- C26H18Se2 (P-1): HSE06+D3(BJ) calculated Eg^dir 2.687 eV
- thortveitite-type In2Ge2O7: PBEsol calculated Eg^dir 1.963 eV; vs observed: band gap 4.43 eV
- C6H2F4O2 (P21/c), at 3 GPa: HSE06+D3 calculated Eg^dir 4.367 eV
- Sn3Pb4S6Se (Cm, monoclinic): r2SCAN calculated Eg^dir 0.371 eV
- Ag6Si2O7 (P2/c, monoclinic): PBEsol calculated Eg^dir 0.488 eV
- GaAlN2 (Cm), +1.5% biaxial strain in the (100) plane, other dimensions held: HSE06@PBE calculated Eg^dir 3.958 eV
- SrSiVSbO8 (P3, trigonal): LC-ωPBE calculated Eg^dir 10.32 eV
- CdSr4S5 (I4/m, tetragonal), at the lattice parameters of Sr4PbS5: LDA calculated Eg^dir 1.750 eV
- CuNbO3 (C2/m): HSE06 calculated Eg^dir 2.344 eV; vs observed: smallest direct gap 2.09 eV (powder, diffuse reflectance)
- TaBiO4 (Cmc21, orthorhombic): HSE06 calculated Eg^dir 4.288 eV; vs observed: TaBiO4 (P-1): band gap 3.06 eV (powder, UV-vis diffuse reflectance)
- InAlS3 (R3c), +2% biaxial strain in the (0001) plane: HSE06@PBE calculated Eg^dir 2.552 eV
- CaCd3O4 (Cmmm, orthorhombic), -0.5% (001) biaxial strain: HSE06 calculated Eg^dir 1.561 eV, strain energy Es 0.540 meV/atom, average of the two in-plane principal stresses (tension taken as positive) -1.160 GPa